DFT results

With PBEsol, we obtain for L12 PtAu3 (space group Pm-3m) an average volume per atom of 17 Å^3/atom.
With GFN1-xTB (tight binding), we obtain for Ga2AlAs3 (space group P-4m2) (+3% biaxial strain in the (110) plane) an average volume per atom of 24 Å^3/atom.
Calculations on tetragonal AlFe2W (space group I4/mmm) with EAM (force field) (remark: doubtful) yield an average volume per atom of 14 Å^3/atom.
Calculations on rhombohedral C5Hf2Ta3 (space group R-3m) (at 3 GPa) with PET-MAD-S 1.6 (machine-learned potential) yield an average volume per atom of 11 Å^3/atom.
With PBEsol, we obtain for tetragonal C3Ge2HfSi4 (space group I-4m2) an average volume per atom of 15 Å^3/atom.
Calculations on orthorhombic ordered Hf0.75Zr0.25O2 (space group Amm2) (+0.8% uniaxial strain along [100]) with PET-OMat-S (machine-learned potential) yield an average volume per atom of 11 Å^3/atom.
With SevenNet-0 (machine-learned potential), we obtain for AlB3N4 (space group P-43m) an average volume per atom of 7 Å^3/atom.
Calculations on orthorhombic AuPdSn8 (space group C222) with PBE yield an average volume per atom of 26 Å^3/atom.
With PBE+D3(BJ), we obtain for hexagonal MoS2Se2V (space group P-6m2) (+1.2% biaxial strain in the (0001) plane) an average volume per atom of 19 Å^3/atom.
Calculations on tetragonal tungsten triselenide (space group P-42_1m) with r2SCAN yield an average volume per atom of 39 Å^3/atom.
Calculations on trigonal ordered NbS1.5Se0.5 (space group P-3m1) with PBE+D3(BJ) yield an average volume per atom of 19 Å^3/atom.
When unstrained GeS (Pnma) is measured, the volume is 20.54 Å³/atom (diffraction). With rev-vdW-DF2, we obtain for alpha-germanium monosulfide (-0.5% biaxial strain in the (100) plane) an average volume per atom of 21 Å^3/atom.
Experiment gives unstrained SnO2 (P42/mnm) a volume of 11.92 Å³/atom (diffraction). With PBE, we obtain for rutile stannic oxide (+1% biaxial strain in the (001) plane) an average volume per atom of 13 Å^3/atom.
Calculations on orthorhombic ordered GaP0.75Sb0.25 (space group Amm2) with GFN1-xTB (tight binding) yield an average volume per atom of 24 Å^3/atom.
With PBEsol, we obtain for tetragonal ordered ZnSe0.5S0.5 (space group P-4m2) an average volume per atom of 21 Å^3/atom.
With LDA, we obtain for tetragonal CuGaSi (space group P4/nmm) an average volume per atom of 15 Å^3/atom.